DFT results

InGaS2 in P-6m2 by AM05 → theoretical minimum direct energy gap 0.984 eV
rhombohedral magnesium metagermanate in #155, -0.8% biaxial strain in the (11-20) plane by mBJ → theoretical minimum direct energy gap 5.091 eV; vs experiment: unstrained MgGeO3 (Pbca): optical gap = 5.68 eV (polycrystal, 295 K, diffuse reflectance)
rhombohedral B1 Be2 F2 K1 O3 in #155, at 15 GPa by DFT (r2SCAN) → theoretical minimum direct energy gap 9.415 eV; vs experiment: B1 Be2 F2 K1 O3 (R32) at ambient pressure: optical gap = 9.7 eV (7 K, lowest)
rhombohedral Al1 Fe2 La1 O6 in #146 by r2SCAN0 → theoretical minimum direct energy gap 4.905 eV, highest spin magnetic moment among all atomic sites 4.185 μ_B
rock-salt sodium iodide, +2.4% biaxial strain in the (110) plane, other dimensions held by WC → theoretical minimum direct energy gap 3.449 eV; vs experiment: unstrained NaI (Fm-3m): band gap = 5.9 eV (at an uncertain temperature)
tetragonal Hf1 O4 Zr1 in #115, +2% biaxial strain in the (001) plane by HSE06@PBE → theoretical minimum direct energy gap 5.980 eV
GeSiO4 in Cmmm, +3% biaxial strain in the (001) plane, other dimensions held by GW (G₀W₀@PBEsol) → theoretical minimum direct energy gap 4.775 eV
tetragonal Ba1 Br2 Cl1 Cs1 in #123, on the lattice of CsPbClBr2 by hybrid DFT (HSE06) → theoretical minimum direct energy gap 5.553 eV
tetragonal As2 Ga3 Sb1 in #119 by HSEsol → theoretical minimum direct energy gap 0.500 eV
8H-carborundum in #186 by HSE06@PBE → theoretical minimum direct energy gap 3.897 eV; vs experiment: SiC (3C, F-43m): smallest direct gap = 6.0 eV (298 K)
Lu2Si2O7 in C2/m, +2% biaxial strain in the (010) plane by HSE06@PBE → theoretical minimum direct energy gap 6.559 eV; vs experiment: unstrained Lu2Si2O7 (C2/m): optical gap = 7.15 eV (10 K, exciton peak in synchrotron VUV luminescence excitation)
monoclinic Lu2 O7 Pb2 in #12 by DFT (PBE) → theoretical minimum direct energy gap 1.004 eV
tetragonal Ag2 Pb1 Se4 Sn1 in #82, +2.25% shear strain between [110] and [001] by HSE06@PBE → theoretical minimum direct energy gap 1.685 eV
BaSnHf2O6 in P4/mmm by HSE06@PBE → theoretical minimum direct energy gap 4.076 eV
SnSi7C8 in P3m1, +4.5% shear strain between [0001] and [1-100] by PBEsol+D3(BJ) → theoretical minimum direct energy gap 2.323 eV
tetragonal Hf1 O9 Sr3 Ti2 in #123, at 4 GPa by DFT (PBE) → theoretical minimum direct energy gap 2.060 eV
2H-stannic sulfide in #164, -0.8% biaxial strain in the (0001) plane by HSE06@PBE → theoretical minimum direct energy gap 2.700 eV; vs experiment: unstrained SnS2 (CdI2 type, P-3m1): smallest direct gap = 2.88 eV (single crystal, forbidden direct transitions, optical absorption)
orthorhombic In1 Lu1 N3 Sc1 in #44 by PW91 → theoretical minimum direct energy gap 1.532 eV
orthorhombic tin(IV) oxide in #74 by DFT (LDA) → theoretical minimum direct energy gap 1.748 eV; vs experiment: SnO2 (P42/mnm): band gap = 3.5 eV (approximate)
Hg4SeTe3 in P-43m, -3.6% uniaxial strain along [111] by PBE0 (remark: doubtful: the step to a band edge, which was taken from another method's bands, may not hold here) → theoretical minimum direct energy gap 0.859 eV
Y2SeTe2 in P-6m2, on the lattice of Y2STe2 by GW (G₀W₀@PBE) → theoretical minimum direct energy gap 2.351 eV
orthorhombic In1 N5 Y4 in #71, on the lattice of Sc4InN5 by DFT (LDA) → theoretical minimum direct energy gap 0.345 eV
Ge2As2Te5 in P-3m1, +1% uniaxial strain along [11-20] by PBE0@PBE (remark: doubtful: the step to a band edge, which was taken from another method's bands, may not hold here) → theoretical minimum direct energy gap 1.090 eV
tetragonal Ge1 O2 Sn1 in #129, +3% biaxial strain in the (001) plane by r2SCAN+rVV10 → theoretical minimum direct energy gap 2.119 eV
Sb6SeTe8 in Cm by vdW-DF-C09 (remark: doubtful: the gap is so narrow that the bands may be crossed or inverted) → theoretical minimum direct energy gap 0.114 eV
rhombohedral Ag1 S1 Sb1 Se1 in #160 by DFT (LDA) → theoretical minimum direct energy gap 0.937 eV
Bi2 Ga1 Sb1 Te6, isolated sheet, on the lattice of Bi2InSbTe6 by PW91 → theoretical minimum direct energy gap 0.753 eV
tetragonal Al2 La1 O6 Y1 in #123 by DFT (LDA) → theoretical minimum direct energy gap 3.442 eV
rhombohedral In1 Sb3 Se6 in #160 by HSEsol → theoretical minimum direct energy gap 0.262 eV
cubic Bi1 Cs2 F6 Rb1 in #225 by PBE0 → theoretical minimum direct energy gap 7.056 eV
trigonal Mo2 S1 Se7 W2 in #156, -0.8% biaxial strain in the (0001) plane by DFT (LDA) → theoretical minimum direct energy gap 0.914 eV
rhombohedral Cd1 Ge1 Mg1 O6 Sn1 in #146, +3% biaxial strain in the (0001) plane by vdW-DF-cx → theoretical minimum direct energy gap 1.013 eV